compound, space group, case, method, remark, result, measured
rhombohedral Ga2Al2SbAs3, "R3m, no. 160", (11-20) plane strained biaxially by +3%, GGA-PBEsol, -, elastic strain energy 17.57 meV per atom; direction-averaged in-plane stress σ_ip (positive for tension) 3.742 GPa, -
cubic CsPbF3, Pm-3m, -, DFT-LDA, -, mean atomic volume 20.9 A^3/atom, volume = 21.77 Å³/atom (diffraction)
trigonal Si4C3Ge, "P3m1, no. 156", 3 GPa, rev-vdW-DF2, -, mean atomic volume 12.9 A^3/atom, -
rock-salt TiN, -, uniaxial [001] strain of +0.5%, DFT-LDA, -, mean atomic volume 9.1 A^3/atom, unstrained TiN (Fm-3m): volume = 9.49 Å³/atom (diffraction)
Y2CuS4, I4/mmm, -, GGA-PBEsol, -, mean atomic volume 19.4 A^3/atom, -
zinc-blende GaSb, "F-43m, no. 216", -, GGA-PBE, without LO-TO splitting, highest Γ-point phonon frequency 210 1/cm, "highest zone-centre phonon = 225.6 cm⁻¹ (zinc blende, Raman scattering)"
TiMoTe4, -, "freestanding sheet, uniaxial ε = -1% along the shortest lattice translation", rev-vdW-DF2, doubtful, vacuum work function 5.08 eV, -
tetragonal CaAgCoAs2, "I-4m2, no. 119", (110) plane strained biaxially by -1.5%, GGA-PBEsol, not the ground state, magnetic moment per atom 0.16 Bohr magnetons per atom, -
orthorhombic Zn3CTe, "Pmmm, no. 47", 8 GPa, PET-OMAD-S (machine-learned potential), -, mean atomic volume 15.7 A^3/atom, -
cubic Co, "Fm-3m, no. 225", -, GGA-PBEsol, -, mean atomic volume 10.5 A^3/atom, volume = 11.13 Å³/atom (diffraction)
orthorhombic InBN2, "Amm2, no. 38", -, rev-vdW-DF2, -, mean atomic volume 12.0 A^3/atom, -
orthorhombic LiZn, "Cmmm, no. 65", -, MACE-MPA-0 (machine-learned potential), -, relative energy vs. Fd-3m ordering 61.19 meV per atom, -
rhombohedral LaGa5Al2O12, "R3, no. 146", -, GGA-PBEsol, doubtful, orientationally averaged effective hole mass (harmonic average) 1.764 mₑ, -
double perovskite Ba2YNbO6, -, -, GW (G₀W₀@PBE), -, calculated energy band gap 4.38 eV, "band gap = 3.8 eV (powder, diffuse reflectance)"
CaCdSn2, P4/mmm, +2.4% biaxial strain in the (001) plane, GGA-PBE, -, strain perpendicular to the (001) plane -1.816 %, -
cubic TiW, "Pm-3m, no. 221", -, r²SCAN, -, mean atomic volume 15.9 A^3/atom, -